DFT results

Formula, Symmetry, System, experimental value, Theory, Remark, Result
ordered Mg0.5Hg0.5S, P-4m2, "neutral sulfur vacancy (V_S), cell size N_atoms = 32", -, PBE, -, calculated maximum bandgap in the neighbourhood of the Fermi energy 1.508 eV; calculated energy separation between the highest filled and lowest empty states 1.508 eV
GaAl2Sb3, P3m1, -, -, LDA, -, calculated maximum bandgap in the neighbourhood of the Fermi energy 0.207 eV; calculated energy separation between the highest filled and lowest empty states 0.207 eV
NaYS2, R-3m, "neutral sodium self-interstitial (Na_i), cell size N_atoms = 28", "NaYS2 (R-3m): optical gap 4.01 eV (at room temperature, from photoluminescence excitation spectra, on an Eu-doped single crystal)", LDA, -, calculated maximum bandgap in the neighbourhood of the Fermi energy 2.165 eV; calculated energy separation between the highest filled and lowest empty states 0.000 eV
ordered Mo0.5W0.5S2, Cm, "ultrathin sheet, 2L", -, HSE06@PBE, doubtful, electron affinity (EA) 3.69 eV
PdAuSn2, P-3m1, "(11-20) surface, 4.2 Å film", -, PET-MAD-S 1.6 (machine-learned potential), -, surface energy 0.70 J/m2
GaN, -, "neutral gallium self-interstitial (Ga_i), 36-atom supercell at +0.75% (0001) epitaxial strain", -, PBE, -, maximum host-atom displacement 0.205 angstrom
C, Fmmm, "ultrathin sheet, 2L", -, r²SCAN+rVV10, -, ⟨dNN⟩ 1.417 angstrom; distance between the outermost atomic planes 3.408 angstrom; mean layer spacing 3.408 angstrom
GaAl2P2As, Imm2, -, -, r²SCAN, -, cell volume per atom 21.2 Å³ per atom
NbMoN2, P-6m2, "titanium incorporated on the molybdenum sublattice (Ti_Mo), 1 out of 9", -, r²SCAN+rVV10, -, energy of substitution -4.44 eV
Sr2CaMgF8, I4/mmm, -, -, r²SCAN, -, hole eff. mass (directional harmonic avg.) 2.279 m_e; max. Γ phonon freq. (computed cell) 403.1 cm-1
Ta2O5, Pmmn, "(010)-oriented surface, film 19.5 angstroms in thickness", -, LDA, doubtful: it includes the strain energy of another functional's geometry, surface energy 1.02 J/m2
ordered CoGa0.5Al0.5, P4/mmm, -, -, SevenNet-l3i5 (machine-learned potential), -, enthalpy of formation -0.47 eV per atom
ordered Sc0.5In0.5N, P4/mmm, "(110)-oriented surface, film 9.1 angstroms in thickness", -, PBE, -, valence band maximum below the vacuum level 3.78 eV
SrPtSi, P2_13, "barium incorporated on the strontium sublattice (Ba_Sr), 1 out of 8", -, PBEsol, -, a 6.495 angstrom; ⟨d⟩ from the doped site to its 20 NNs 3.652 angstrom; ΔV_atom/V_atom 1.054 %
In2NAs, R3m, "neutral arsenic vacancy (V_As), 28-atom simulation cell, with respect to the elemental phases", -, PET-OMAD-S (machine-learned potential), -, defect formation enthalpy ΔHf -0.28 eV
YNiC2, Amm2, "(010)-oriented surface, film 9.0 angstroms in thickness", -, PBEsol, -, surface energy 2.41 J/m2